Calculated properties

compound, space group, functional, remark, ω_max(Γ) [1/cm], experiment
YCrGe₃, "P6₃/mmc, hexagonal", GGA-PBEsol, without LO-TO splitting, 342, -
chalcopyrite CuInSe₂, "I4̄2d, tetragonal", r2SCAN+D4, without LO-TO splitting, 215, highest zone-centre phonon = 212 cm⁻¹ (unpolarised far-infrared reflectivity)